Calculated properties

* GaSeI (P21/m): LDA volume 30.0 Å³ per atom
* orthorhombic W$_{5}$Mo$_{3}$ (Pmm2): r²SCAN volume 16.0 Å³ per atom
* AlB4Sb5 (R3m): PBEsol volume 19.7 Å³ per atom
* tetragonal ZnAuAgCl$_{4}$ (I$\bar{4}$): PET-OMAD-S (machine-learned potential) volume 24.7 Å³ per atom
* HfVO4 (I41md): PET-OMat-S (machine-learned potential) volume 11.5 Å³ per atom
* orthorhombic RhNb (Cmmm): PBEsol volume 15.4 Å³ per atom; vs expt.: RhNb (P4/mmm): volume = 15.38 Å³/atom (diffraction)
* monoclinic Al$_{2}$InNAs$_{2}$ (Cm): MS-B86bl volume 19.7 Å³ per atom
* rhombohedral SnCdLi$_{2}$Br$_{6}$ (R3), +1.5% (10$\bar{1}$0) biaxial strain: MACE-MPA-0 (machine-learned potential) volume 29.0 Å³ per atom